First-principles data

Boltzmann equation in the hybrid HSE06 run on AlRhO3 (space group R3m), temperature: 300 finished: Tr(κ_ph)/3 at room temperature at the HSE06 level = 94.5 W/m-K, lowest directional lattice thermal conductivity at room temperature from the Boltzmann transport equation with HSE06 = 47.36 W/m-K, max/min LTC anisotropy at room temperature (DFT-HSE06 + BTE) = 2.49, mean relative phonon linewidth at room temperature (BTE, HSE06) = 0.45 %, HSE06 BTE fraction of phonon thermal conductivity arising from intermode tunneling at room temperature = 0.23 %
Boltzmann equation in the hybrid HSE06 run on CaV2O6 (space group C2/c), temperature: 300 finished: Tr(κ_ph)/3 at room temperature at the HSE06 level = 2.17 W/m-K, lowest directional lattice thermal conductivity at room temperature from the Boltzmann transport equation with HSE06 = 1.51 W/m-K, max/min LTC anisotropy at room temperature (DFT-HSE06 + BTE) = 2.27, mean relative phonon linewidth at room temperature (BTE, HSE06) = 3.98 %, HSE06 BTE fraction of phonon thermal conductivity arising from intermode tunneling at room temperature = 17.28 %
Boltzmann equation in the hybrid HSE06 run on BeTe2Zn (space group R3m), temperature: 300 finished: Tr(κ_ph)/3 at room temperature at the HSE06 level = 21.6 W/m-K, lowest directional lattice thermal conductivity at room temperature from the Boltzmann transport equation with HSE06 = 19.57 W/m-K, max/min LTC anisotropy at room temperature (DFT-HSE06 + BTE) = 1.16, mean relative phonon linewidth at room temperature (BTE, HSE06) = 0.67 %, HSE06 BTE fraction of phonon thermal conductivity arising from intermode tunneling at room temperature = 0.23 %
Boltzmann equation in the hybrid HSE06 run on CaMgO8Sn3 (space group P63mc), temperature: 300 finished: Tr(κ_ph)/3 at room temperature at the HSE06 level = 10.3 W/m-K, lowest directional lattice thermal conductivity at room temperature from the Boltzmann transport equation with HSE06 = 6.29 W/m-K, max/min LTC anisotropy at room temperature (DFT-HSE06 + BTE) = 1.97, mean relative phonon linewidth at room temperature (BTE, HSE06) = 1.33 %, HSE06 BTE fraction of phonon thermal conductivity arising from intermode tunneling at room temperature = 3.69 %
Boltzmann equation in the hybrid HSE06 run on GeSi (space group P63mc), temperature: 300 finished: Tr(κ_ph)/3 at room temperature at the HSE06 level = 102.8 W/m-K, lowest directional lattice thermal conductivity at room temperature from the Boltzmann transport equation with HSE06 = 91.60 W/m-K, max/min LTC anisotropy at room temperature (DFT-HSE06 + BTE) = 1.18, mean relative phonon linewidth at room temperature (BTE, HSE06) = 0.15 %, HSE06 BTE fraction of phonon thermal conductivity arising from intermode tunneling at room temperature = 0.11 %
Boltzmann equation in the hybrid HSE06 run on 3C-AlN, temperature: 300 finished: Tr(κ_ph)/3 at room temperature at the HSE06 level = 313.6 W/m-K, lowest directional lattice thermal conductivity at room temperature from the Boltzmann transport equation with HSE06 = 313.65 W/m-K, max/min LTC anisotropy at room temperature (DFT-HSE06 + BTE) = 1.00, mean relative phonon linewidth at room temperature (BTE, HSE06) = 0.18 %, HSE06 BTE fraction of phonon thermal conductivity arising from intermode tunneling at room temperature = 0.57 % [lab value: AlN (P63mc): thermal conductivity = 180 W/(m K) (ceramic, sintered)]
Boltzmann equation in the hybrid HSE06 run on AgBiS2 (space group C2/c), temperature: 300 finished: Tr(κ_ph)/3 at room temperature at the HSE06 level = 0.62 W/m-K, lowest directional lattice thermal conductivity at room temperature from the Boltzmann transport equation with HSE06 = 0.52 W/m-K, max/min LTC anisotropy at room temperature (DFT-HSE06 + BTE) = 1.54, mean relative phonon linewidth at room temperature (BTE, HSE06) = 6.11 %, HSE06 BTE fraction of phonon thermal conductivity arising from intermode tunneling at room temperature = 30.19 % [lab value: AgBiS2 (alloy, Fm-3m): thermal conductivity = 0.68 W/(m K) (298 K, less the electrons' part)]
Boltzmann equation in the hybrid HSE06 run on BeCoFeV (space group F-43m), temperature: 300 finished: Tr(κ_ph)/3 at room temperature at the HSE06 level = 83.2 W/m-K, lowest directional lattice thermal conductivity at room temperature from the Boltzmann transport equation with HSE06 = 83.17 W/m-K, max/min LTC anisotropy at room temperature (DFT-HSE06 + BTE) = 1.00, mean relative phonon linewidth at room temperature (BTE, HSE06) = 0.20 %, HSE06 BTE fraction of phonon thermal conductivity arising from intermode tunneling at room temperature = 0.00 %